Hg2BiSbAs2 (#6), (1+1) SL; DFT-PBEsol; density 9.121 g cm⁻³; avg. NN distance rNN 2.828 Å; lattice parameter a 6.359 Å; lattice parameter b 3.956 Å; c 6.854 Å; β angle of the conventional unit cell 111.4 deg
AgAuAl2S4 (#156), (1+1) SL; DFT-HSE06; density 5.537 g cm⁻³; avg. NN distance rNN 2.392 Å; lattice parameter a 3.511 Å; c 13.68 Å; average distance from Ag to its 4 nearest neighbors 2.651 Å; average distance from Au to its 4 nearest neighbors 2.644 Å
CaCoAuSiGe (#44), (1+1) SL; DFT-PBEsol; density 7.704 g cm⁻³; avg. NN distance rNN 2.546 Å; lattice parameter a 4.065 Å; lattice parameter b 4.109 Å; c 10.24 Å; average distance from Si to its 5 nearest neighbors 2.402 Å
Ti6GeSb (#12), (2+2) SL; DFT-r2SCAN; density 5.951 g cm⁻³; avg. NN distance rNN 2.720 Å; lattice parameter a 10.43 Å; lattice parameter b 5.541 Å; c 9.301 Å; β angle of the conventional unit cell 90.02 deg
Au2Zn3Cu3 (Pmmn), 2 + 2 superlattice; DFT-r2SCAN; density 11.65 g cm⁻³; avg. NN distance rNN 2.624 Å; lattice parameter a 3.875 Å; lattice parameter b 7.759 Å; c 7.405 Å; average distance from Cu to its 12 nearest neighbors 2.679 Å
SrLi2O2 (I41/amd); DFT-HSE06; density 3.252 g cm⁻³; avg. NN distance rNN 1.942 Å; lattice parameter a 5.229 Å; c 9.974 Å; average distance from Li to its 2 nearest neighbors 1.803 Å
Zr3Sn (P63/mmc); DFT-r2SCAN; density 7.295 g cm⁻³; avg. NN distance rNN 3.138 Å; lattice parameter a 6.314 Å; c 5.174 Å; average distance from Zr to its 12 nearest neighbors 3.162 Å
Hf4Os2Al3In3 (#164), (2+2) SL; DFT-r2SCAN; density 11.51 g cm⁻³; avg. NN distance rNN 2.768 Å; lattice parameter a 5.391 Å; c 17.43 Å; average distance from Al to its 6 nearest neighbors 2.659 Å; average distance from In to its 6 nearest neighbors 2.722 Å
T-yttrium orthotantalate (#88); DFT-r2SCAN; density 7.472 g cm⁻³; avg. NN distance rNN 1.959 Å; lattice parameter a 5.203 Å; c 10.96 Å; average distance from Ta to its 4 nearest neighbors 1.883 Å [experimental value: YTaO4 (phase not stated): density = 7.5 g/cm³ (Nb-activated phosphor)]
Ti2SeS (#187), (4+4) SL; DFT-r2SCAN; density 5.374 g cm⁻³; avg. NN distance rNN 2.531 Å; lattice parameter a 3.341 Å; c 26.43 Å; average distance from Se to its 6 nearest neighbors 2.583 Å; average distance from S to its 6 nearest neighbors 2.498 Å
VCoSiGe (P21/m), 2 + 2 superlattice; DFT-r2SCAN; density 6.831 g cm⁻³; avg. NN distance rNN 2.391 Å; lattice parameter a 7.154 Å; lattice parameter b 3.565 Å; c 8.029 Å; β angle of the conventional unit cell 90.05 deg
Zr3Pb (#194); DFT-r2SCAN; density 8.721 g cm⁻³; avg. NN distance rNN 3.173 Å; lattice parameter a 6.358 Å; c 5.230 Å; average distance from Pb to its 12 nearest neighbors 3.188 Å
Hf2Pd2Ni2ZnGa (#115), (1+1) SL; DFT-r2SCAN; density 11.46 g cm⁻³; avg. NN distance rNN 2.682 Å; average distance from Ga to its 8 nearest neighbors 2.682 Å; average distance from Zn to its 8 nearest neighbors 2.688 Å
Cr4BC (P4/mbm), 2 + 2 superlattice; DFT-r2SCAN; density 7.082 g cm⁻³; avg. NN distance rNN 2.103 Å; lattice parameter a 5.034 Å; c 8.543 Å; average distance from B to its 10 nearest neighbors 2.141 Å; average distance from C to its 10 nearest neighbors 2.165 Å
PdRu (#164), (4+4) SL; DFT-r2SCAN; density 12.13 g cm⁻³; avg. NN distance rNN 2.661 Å; lattice parameter a 2.724 Å; c 17.68 Å; average distance from Ru to its 12 nearest neighbors 2.683 Å; average distance from Pd to its 12 nearest neighbors 2.755 Å
NaAgCdSeS (#156), (1+1) SL; DFT-r2SCAN; density 5.155 g cm⁻³; avg. NN distance rNN 2.708 Å; lattice parameter a 4.303 Å; c 7.117 Å; average distance from Se to its 7 nearest neighbors 2.781 Å; average distance from S to its 7 nearest neighbors 2.870 Å
Al2SbAs (#187), (1+1) SL; DFT-r2SCAN; density 5.022 g cm⁻³; avg. NN distance rNN 2.702 Å; lattice parameter a 3.824 Å; average distance from As to its 6 nearest neighbors 2.654 Å; average distance from Sb to its 6 nearest neighbors 2.848 Å
Na2Cu2BrClI2 (P3m1), 1 + 1 superlattice; DFT-HSE06; density 3.662 g cm⁻³; avg. NN distance rNN 2.570 Å; lattice parameter a 4.426 Å; c 14.49 Å; average distance from Br to its 4 nearest neighbors 2.700 Å; average distance from Cl to its 4 nearest neighbors 2.586 Å
Ta2Zr2In2AlGa (#99), (2+2) SL; DFT-r2SCAN; density 9.526 g cm⁻³; avg. NN distance rNN 2.890 Å; lattice parameter a 2.991 Å; c 33.93 Å; average distance from Al to its 12 nearest neighbors 2.925 Å; average distance from Ga to its 12 nearest neighbors 2.899 Å
BeCu2SiSe2S2 (Amm2), 3 + 3 superlattice; DFT-r2SCAN; density 4.410 g cm⁻³; avg. NN distance rNN 2.211 Å; lattice parameter a 3.674 Å; lattice parameter b 21.93 Å; c 10.83 Å
Cr2CN (#12), (2+2) SL; DFT-r2SCAN; density 6.596 g cm⁻³; avg. NN distance rNN 2.023 Å; lattice parameter a 4.684 Å; lattice parameter b 2.704 Å; c 10.34 Å; β angle of the conventional unit cell 90.00 deg
Mg2Ag2AsP (P4/nmm), 2 + 2 superlattice; DFT-r2SCAN; density 5.594 g cm⁻³; avg. NN distance rNN 2.663 Å; lattice parameter a 4.006 Å; c 13.69 Å; average distance from P to its 9 nearest neighbors 2.773 Å; average distance from As to its 9 nearest neighbors 2.811 Å
VCrN (#162), (2+2) SL; DFT-r2SCAN; density 6.550 g cm⁻³; avg. NN distance rNN 1.941 Å; lattice parameter a 4.819 Å; c 8.845 Å; average distance from Cr to its 3 nearest neighbors 1.934 Å; average distance from V to its 3 nearest neighbors 1.971 Å
cubic perovskite calcium zirconium oxide; DFT-HSE06; density 4.312 g cm⁻³; avg. NN distance rNN 2.221 Å; lattice parameter a 4.102 Å; average distance from Zr to its 6 nearest neighbors 2.051 Å [experimental value: a = 4.02 Å (diffraction); CaZrO3 (perovskite type, Pnma): density = 4.621 g/cm³ (X-ray cell volume)]
BeMgCdSSe2 (Pmm2), 1 + 1 superlattice; DFT-HSE06; density 4.121 g cm⁻³; avg. NN distance rNN 2.389 Å; lattice parameter a 3.903 Å; lattice parameter b 3.959 Å; c 17.51 Å; average distance from Mg to its 4 nearest neighbors 2.512 Å
HfRuSi (#187); DFT-r2SCAN; density 10.69 g cm⁻³; avg. NN distance rNN 2.580 Å; lattice parameter a 4.205 Å; c 3.120 Å; average distance from Si to its 3 nearest neighbors 2.428 Å
Cr2Ru3Rh3Zn4 (Pmmm), 1 + 1 superlattice; DFT-PBEsol; density 10.39 g cm⁻³; avg. NN distance rNN 2.532 Å; lattice parameter a 2.927 Å; lattice parameter b 5.886 Å; c 9.063 Å; average distance from Rh to its 8 nearest neighbors 2.579 Å
Y2AuPb (#11); DFT-r2SCAN; density 9.072 g cm⁻³; avg. NN distance rNN 3.016 Å; lattice parameter a 6.115 Å; lattice parameter b 4.465 Å; c 8.355 Å; β angle of the conventional unit cell 111.0 deg
Nb4FeCu (#125), (1+1) SL; DFT-r2SCAN; density 8.636 g cm⁻³; avg. NN distance rNN 2.577 Å; lattice parameter a 6.159 Å; c 4.977 Å; average distance from Fe to its 10 nearest neighbors 2.595 Å; average distance from Cu to its 10 nearest neighbors 2.611 Å
CaCe3Se2S2 (#25), (2+2) SL; DFT-PBEsol; density 5.992 g cm⁻³; avg. NN distance rNN 2.811 Å; lattice parameter a 4.045 Å; lattice parameter b 8.148 Å; c 11.48 Å; average distance from Se to its 6 nearest neighbors 2.894 Å
LaAuCuSn2 (#129); DFT-PBEsol (remark: doubtful); density 9.558 g cm⁻³
LaLuV2O8 (#13), (2+2) SL; DFT-r2SCAN; density 5.377 g cm⁻³; avg. NN distance rNN 1.816 Å; lattice parameter a 5.981 Å; lattice parameter b 10.34 Å; c 6.011 Å; β angle of the conventional unit cell 115.4 deg